Compound	Symmetry	Method	Result	measured
tetragonal CdSiP2	I-42d, tetragonal	PBE	a 5.725 Å; unit-cell edge length c 10.578 Å	a = 5.678 Å
KTA (KTiO(AsO4))	-	r2SCAN+D3	a 13.079 Å; b-axis length 6.556 Å; unit-cell edge length c 10.737 Å	a = 13.103, b = 6.558, c = 10.746 Å (293 K, diffraction, on the paper's own axes)